First-principles data

formula & space group & case & functional & calculated band gap [eV] & experimental value \\
\hline
Rb3Cl2Br & P-6m2 & -2.4% uniaxial strain along [0001] & DFT-PBE & 4.3 & - \\
InGa3S4 (indium gallium sulfide) & P3m1, no. 156 & - & PBE0 & 2.8 & - \\
Sc2GaAlN4 (scandium gallium aluminum nitride) & Cm, no. 8 & (001) in-plane biaxial strain of -4.5% & PW91 & 1.3 & - \\
cubic perovskite PbTiO3 & - & - & DFT-PBEsol & 1.6 & - \\
Ba2TiSnO6 (barium titanium tin oxide) & P4/mmm, no. 123 & - & DFT-HSE06 & 4.0 & - \\
BC2N & P2221, no. 17 & (010) in-plane biaxial strain of -0.8% & PBE0 & 4.1 & unstrained BC2N (phase not stated): band gap = 2.0 eV \\
CdZnSe2 & Pmn21 & on the lattice of CdZnS2 & HSE06@PBE & 2.0 & unstrained CdZnSe2 (alloy, F-43m): band gap = 2.1 eV (experimental value quoted from Adachi's 2009 compilation) \\
HfO2 (hafnium oxide) & P42/mnm, no. 136 & cell parameters taken from TiO2 & LDA+U & 4.1 & HfO2 (phase not stated): band gap = 6.0 eV (gate oxide) \\